Calculated properties

GLLB-SC run on scheelite-type ZrGeO4, under biaxial strain of -0.5% in the (001) plane finished: effective mass of electrons = 0.89 mₑ
HSEsol run on GePb8C3 [P3m1] finished: calculated energy gap = 0.00 eV
DD-RSH-CAM run on cubic Ba2GaVO6 [Fm-3m], lattice fixed to that of Ba2GaNbO6 finished: calculated energy gap = 3.55 eV
rVV10 run on gray As [R-3m], at 2 GPa finished: average volume per atom = 22.6 A^3/atom; vs experimental value: As (R-3m) at ambient pressure: volume 21.53 Å³/atom (diffraction)
HSE06 run on rhombohedral InSbS2 [R3m] finished: calculated Eg (direct) = 0.869 eV, hole eff. mass (directional harmonic avg.) = 0.503 mₑ
HSE06+D3 run on C3IN [P21/m] (remark: doubtful) finished: hole eff. mass (directional harmonic avg.) = 1.917 mₑ
LDA run on anti-CdI2-type Ta2C, shear strain of +3.38% between the [1-100] and [0001] directions finished: average electron speed at the Fermi level = 3.977 10⁵ m/s, strain energy per atom = 5.479 meV per atom, shear stress = 3.582 GPa
HSE06 run on tetragonal ordered In0.8Ga0.2N [I4/m], +1.6% uniaxial deformation along [100], cell otherwise fixed finished: mean nearest-neighbor separation = 2.225 Å, shortest center-to-vertex distance in the N coordination polyhedron = 2.162 Å, longest N bond length in the first coordination shell = 2.444 Å
MEAM (force field) run on Fe7Pd9 [I4/mmm], +1% biaxial strain in the (110) plane, other dimensions held (remark: not the ground state; doubtful: it relaxed to a cell whose proportions differ from the given one's by over 8%) finished: strain energy per atom = 3.009 meV per atom, ⟨σ∥⟩ (tension positive) = 3.397 GPa
HSE06 run on monoclinic Na3TaF8 [C2/c], under biaxial strain of +2% in the (100) plane finished: calculated energy gap = 7.09 eV
PBEsol run on rhombohedral Hf3VO8 [R-3m] finished: near-Fermi-level density of states (DOS, window half-width ≈ 0.4 eV) = 0.194 states/eV per atom, degree of spin polarisation around EF = 99.97 %, maximum site-projected spin moment = 1.065 μB
SevenNet-l3i5 (machine-learned potential) run on cubic Ba2UCoS6 [Fm-3m] finished: average volume per atom = 23.3 A^3/atom
rev-vdW-DF2 run on orthorhombic LaAu2 [Cmmm] (remark: doubtful: it includes the strain energy of another functional's geometry) finished: formation energy from the elements = -0.83 eV per atom
rVV10 run on SnWSe4 [P2/m] finished: near-Fermi-level density of states (DOS, window half-width ≈ 0.2 eV) = 0.373 states/eV per atom, isotropic shear modulus μ (Hill approximation) = 22.07 GPa, E_Hill = 55.51 GPa, isotropic Poisson ratio (VRH) = 0.258
PBEsol run on orthorhombic ordered CsMg0.5Cd0.5AgS2 [C222] finished: formation energy from the elements = -0.87 eV per atom
PET-OMat-S (machine-learned potential) run on Sc5Co4Sn [P4/mmm] (remark: without LO-TO splitting) finished: maximum zone-center phonon frequency (no LO-TO splitting) = 304 cm-1
PBEsol run on nickeline (NiAs) [P63/mmc], under biaxial strain of +0.75% in the (0001) plane finished: minimum optical phonon frequency ω_min at the Γ point (imaginary modes negative) = 108.5 cm-1
HSE06 run on cubic ZrRhCuIn [F-43m] finished: near-Fermi-level density of states (DOS, window half-width ≈ 0.2 eV) = 0.570 states/eV per atom, average electron speed at the Fermi level = 4.687 10⁵ m/s
PBEsol run on Fe5GaIn2 [P4/mmm] finished: density = 8.823 g/cm^3, mean nearest-neighbor separation = 2.539 Å, unit-cell parameter a = 6.208 Å, c-axis length = 5.650 Å, mean distance between the indium site and the 8 closest atoms = 2.660 Å
rSCAN run on SrSi2-type BaSi2 (remark: doubtful: it includes the strain energy of another functional's geometry) finished: formation energy from the elements = -0.40 eV per atom; vs experimental value: BaSi2 (Pnma): formation enthalpy -36.6 kcal/mol (298 K)
MACE-MPA-0 (machine-learned potential) run on orthorhombic Ni7AgCuSn3 [Imm2] finished: average volume per atom = 13.7 A^3/atom
TM run on rhombohedral NiGaSi2O6 [R3] finished: near-Fermi-level density of states (DOS, window half-width ≈ 0.2 eV) = 0.522 states/eV per atom, degree of spin polarisation around EF = -94.38 %, maximum site-projected spin moment = 1.066 μB
HSE06 run on trigonal ordered Sn0.5Ge0.125Si0.375 [P3m1], at 1 GPa finished: near-Fermi-level density of states (DOS, window half-width ≈ 0.2 eV) = 0.152 states/eV per atom
BEEF-vdW run on tetragonal NiCo2Ir2ZnGa2 [P4mm] finished: formation energy from the elements = -0.19 eV per atom
HSE12 run on HfZr3Mo2Si4 [Amm2], +2% biaxial strain in the (001) plane finished: near-Fermi-level density of states (DOS, window half-width ≈ 0.2 eV) = 0.254 states/eV per atom, strain energy per atom = 14.58 meV per atom, ⟨σ∥⟩ (tension positive) = 6.649 GPa
HSE06 run on rhombohedral CaSnC2O6 [R-3] finished: effective mass of electrons = 1.13 mₑ
PBEsol+U run on cubic ErZrCo2 [Fm-3m] (remark: doubtful: it includes the strain energy of another functional's geometry) finished: relative energy E_rel (reference: P4/mmm structure) = 695.4 meV per atom
PBEsol run on monoclinic Cr2TiNbN4 [P2/m], 120° spiral magnetic order finished: mean nearest-neighbor separation = 2.066 Å
LDA run on tetragonal ordered Cd0.5Zn0.5Se [P4/mmm] finished: average volume per atom = 19.7 A^3/atom
r²SCAN+SOC run on orthorhombic Au3Sn [Pmmn] (remark: doubtful: it includes the strain energy of another functional's geometry) finished: formation energy from the elements = 0.00 eV per atom
DSH run on rhombohedral LuCuO2 [R-3m] finished: calculated energy gap = 4.65 eV
DD-RSH-CAM run on cubic Kr [Fm-3m], at 1 GPa finished: calculated energy gap = 12.06 eV; vs experimental value: Kr (solid, Fm-3m) at ambient pressure: band gap 11.7 eV (from Wannier series limit, n=2 and 3 lines, optical exciton series)